DFT results

MoSeTe (space group P6_3mc), sheet, number of layers: 2 | DFT (LDA) | cleavage energy 0.3 J/m2
HgZnSSe (space group P3m1), (11-20)-oriented surface, 6.0 Å thick film | PW91 | electron affinity 4.2 eV
hexagonal-diamond Ge (space group P63/mmc), (10-11) surface, 17.1 Å film, hydrogen-capped | MS2 | electron affinity 3.9 eV
AlIn2Ga3As6 (space group P31m), (10-10)-oriented surface, 18.4 Å thick film | DFT-PBEsol | electron affinity 4.2 eV
HfZrO4 (space group Pc) | SevenNet-0 (machine-learned potential) | energy of mixing from HfO2 and ZrO2 in the P21/c structure -0.203 meV/atom
α-GeS, sheet, 1 ML | rev-vdW-DF2 | electron affinity 3.6 eV [experimental value: GeS (Pnma): electron affinity = 4.11 eV (photoemission ionisation energy minus band gap)]
InI (space group Cmcm), (010)-oriented surface, 18.6 Å thick film | DFT (LDA) | electron affinity 3.6 eV
TiW4 (space group R-3m), (0001) surface, 13.8 Å film | PET-OMat-S (machine-learned potential) | surface energy 3.3 J/m2
NbMoCN (space group P3m1), P(N) center (next to 6 Mo), 1 of 8 replaced | DFT-PBE | substitution energy 1.1 eV
filled skutterudite LaOs4P12 (space group Im-3), Te(P) center, 1 of 24 replaced | TPSS (remark: doubtful: it includes the strain energy of another functional's geometry) | substitution energy 1.0 eV
full-Heusler VFe2Al, Mn(Fe) center, 1 of 16 replaced | DFT-PBEsol | density of states within about 0.4 eV of the Fermi level 0.364 states/eV per atom
Pb4SeS3 (space group Pm-3m) | PET-OMAD-S (machine-learned potential) | shear modulus (Hill average) 24.62 GPa | Young's modulus (Hill average) 63.99 GPa | energy of mixing from PbS and PbSe in the Fm-3m structure 8.498 meV/atom | Poisson's ratio (Hill average) 0.300 | longitudinal speed of sound in a polycrystal 3.304 km/s | transverse speed of sound in a polycrystal 1.767 km/s
In2GaAl3Te6, sheet | DFT-PBE (remark: doubtful: the cell and its end members may not have kept one structure) | energy of mixing from GaAlTe2 and InAlTe2 as such sheets 0.361 meV/atom
CrWN2 (space group P-3m1) | DFT (r2SCAN) | volume 9 Å³/atom
delta-GaSe, sheet, number of layers: 4 | PET-OMat-S+D3(BJ) (machine-learned potential) | cleavage energy 0.3 J/m2
Pd2Te2SeS (space group Pm), Cl substituting for Se, 1 in 4 | DFT-PBE | lattice constant a 5.026 Å | lattice constant b 3.896 Å | lattice constant c 6.756 Å | mean distance from the doped site to its 3 nearest neighbours 2.700 Å | change in volume per atom 0.791 %
wurtzite BeSe (space group P63mc) | HSE03 | calculated smallest direct gap 4.732 eV [experimental value: BeSe (zincblende, F-43m): smallest direct gap = 5.5 eV (direct gap at zone centre)]
In6AlGaN8 (space group Cm) | DFT-PBE (remark: doubtful: it includes the strain energy of another functional's geometry) | formation energy 0.0 eV/atom
MgF2 (space group P3_121), O(F) center, 16.7% O substitution | DFT (r2SCAN) | lattice constant a 5.865 Å | lattice constant c 6.706 Å | mean distance from the doped site to its 2 nearest neighbours 1.954 Å | change in volume per atom 3.587 %
Pb3S2Se (space group P-3m1), (11-20)-oriented surface, 8.4 Å thick film | DFT-PBE (remark: doubtful: it includes the strain energy of another functional's geometry) | surface energy 0.3 J/m2
PtSSe (space group P2_1/m), sheet, 1 ML | DFT (LDA) | ionization potential 6.1 eV
chalcopyrite-type CuPN2, (110)-oriented surface, 6.2 Å thick film | PBE+D4 | electron affinity 4.1 eV
zinc-blende SiGe, (110)-oriented surface, 11.7-Å-thick slab passivated with hydrogen | DFT-PBEsol | ionization potential 4.4 eV
WMoTe4 (space group Pmn21), sheet, 4 layers | DFT (r2SCAN) (remark: doubtful: it includes the strain energy of another functional's geometry) | cleavage energy -0.1 J/m2
SnHfO4 (space group Cmmm), v(Hf)^× center, 24 atoms per supercell | DFT (r2SCAN) | net spin moment of the cell 4 μB | largest spin moment on one atom 0.631 μB
YScN2 (space group C2/m) | DFT-PBE | formation energy -1.8 eV/atom
As2Se3 (space group C2/m), sheet, number of layers: 2 | revPBE+D3(BJ) | electron affinity 4.3 eV
BiFeO3 (space group R3c), (11-20)-oriented surface, 10.9 Å thick film | DFT-PBEsol (remark: not the ground state) | distance between the film's outermost nuclei 10.31 Å | shortest distance between two atoms 1.771 Å
Mn2SSe (space group R-3m), v(Se)^× center, 28-atom simulation cell, with respect to the elemental phases | LAK (remark: doubtful: it includes the strain energy of another functional's geometry) | formation energy 5.2 eV
β-LiPb (space group Pm-3m), neutral Li vacancy, 32-atom cell | DFT (r2SCAN) | mean outward shift of the defect site's first shell of neighbours -0.089 Å | largest shift of a host atom 0.089 Å
WMoSi4 (space group P2), Re(W) center (site 2 of 2), 1 of 6 replaced | DFT-PBEsol | calculated gap between filled and empty levels 0.000 eV
Ca2Si (space group Fm-3m), (111) surface, 4.1 Å film | DFT-PBEsol | electron affinity 2.1 eV